Calculated properties

Crystal; Space group; Theory; Volume per atom [Å³ per atom]; observed
LiMg3InTe5; P1; r2SCAN+rVV10; 33.1; -
Ni9Pt; I4/mmm; r2SCAN; 11.6; -
ZnScZr2N2; P63/mmc; r2SCAN; 14.6; -
RhAuBi2; P-3m1; r2SCAN; 23.4; -
Li2Sc3Zr5N9; Pm; r2SCAN; 11.3; -
TiMoSe; P4/nmm; rev-vdW-DF2; 17.5; -
Hg(NO3)2; P-3; r2SCAN+D4; 12.5; -
NaAgAl2F8; P21/m; HSE06; 12.4; -
KNi20N4; P4/mmm; r2SCAN; 12.4; -
Ca8HgGe15O40; Cm; r2SCANh; 10.9; -
Rb2MgAlGe2; Pmma; r2SCAN; 33.0; -
LaTa8C8; Cmmm; r2SCAN; 14.1; -
Zr3Ta8C7; P-3m1; PBEsol; 13.3; -
LaPrHo2Sb2Se2; I4/mmm; r2SCAN; 28.8; -
SrAgScTeO6; P21; r2SCAN; 12.5; -
NiCuAl3; P-3m1; r2SCAN; 14.0; -
K2Zn3Te4; Ibam; r2SCAN+rVV10; 30.9; -
SnGe8As; P-3m1; r2SCAN+rVV10; 23.8; -
Na2Ho3Ir4Sn4Si6; P4/mbm; PBEsol; 19.6; -
Mn2As; Pm; r2SCAN; 15.3; Mn2As (P4/nmm): volume 14.86 Å³/atom (diffraction)
Ti10Si5Te2; Ccce; r2SCAN; 16.5; -
Ca2GaO2(BO3); Ima2; r2SCAN; 10.8; -
Y3Al; Cmcm; r2SCAN; 29.2; -
Ba5In2Ga2Sn4Br2; R-3m; r2SCAN+rVV10; 33.7; -
Na7Ga9S16; P1; r2SCAN+rVV10; 21.4; -
Ta6Ni16Ge7C; Fm-3m; r2SCAN; 12.1; -
Pt2AgP; Cmcm; r2SCAN; 17.8; -
Ru2TeS3; R3; r2SCAN+rVV10; 16.6; -
PbCu16Be7Ge8Te32; P-4; PBEsol; 25.6; -
Sr10O(PO4)6; P-6; r2SCAN; 14.7; -
ScAlO3; P63/mmc; r2SCAN; 10.4; ScAlO3 (Pnma): volume 9.30 Å³/atom (diffraction)
La4Ni3IrAl4; Pm; r2SCAN+rVV10; 20.0; -